Simulation summary

## tetragonal Al$_{4}$FeSc$_{2}$Sn$_{2}$ in I4/mmm
DFT-HSE06 results
volume: 19 Å³/atom

## cubic Ge$_{2}$N$_{4}$Si in Fd-3m, -2.25% biaxial strain in the (001) plane
DFT (LDA) results
volume: 9 Å³/atom

## monoclinic ordered CaBiO$_{2}$I$_{0.25}$Br$_{0.75}$ in Cm, -1% biaxial strain in the (010) plane
DFT-PBEsol results
volume: 20 Å³/atom

## Cu3AgAl3 in P1, P1 order with 42% unlike pairs
DFT-r2SCAN results
volume: 14 Å³/atom

## monoclinic AgO$_{2}$PS$_{2}$Zn in C2
MACE-MPA-0 (machine-learned potential) results
volume: 18 Å³/atom

## monoclinic As$_{4}$Nb$_{3}$Te$_{4}$V in C2, at 2 GPa
DFT-r2SCAN results
volume: 21 Å³/atom

## cubic Co$_{7}$Rh in Fm-3m, +4.5% biaxial strain in the (001) plane
WC results
volume: 11 Å³/atom

## rhombohedral Co$_{3}$Ti$_{2}$Zn in R-3m
SevenNet-l3i5 (machine-learned potential) results
volume: 13 Å³/atom

## tetragonal YNbO4 in I41/a
DFT-PBEsol results
volume: 12 Å³/atom
experiment: YNbO4 (C2/c): volume 12.36 Å³/atom (diffraction)

## monoclinic AgNi$_{3}$SbSn$_{2}$ in Cm
SevenNet-l3i5 (machine-learned potential) results
volume: 18 Å³/atom

## monoclinic NiRu$_{4}$Si$_{5}$ in C2/m
DFT-r2SCAN results
volume: 12 Å³/atom

## tetragonal Pt$_{4}$W in I4/m
DFT-r2SCAN results
volume: 15 Å³/atom

## tetragonal strontium nickel tungstate in I4/m, +1% uniaxial strain along [001]
DFT-PBEsol results
volume: 12 Å³/atom
experiment: unstrained Sr2NiWO6 (I4/m): volume 12.22 Å³/atom (diffraction)

## AgCu7 in P-6m2
GFN1-xTB (tight binding) results
volume: 16 Å³/atom

## Ta2WSi3C6 in P3m1
DFT-PBEsol results
volume: 12 Å³/atom

## trigonal Hf$_{2}$S$_{4}$Se$_{2}$Sn in P3m1, +0.75% biaxial strain in the (0001) plane
SevenNet-l3i5+D3(BJ) (machine-learned potential) results
volume: 23 Å³/atom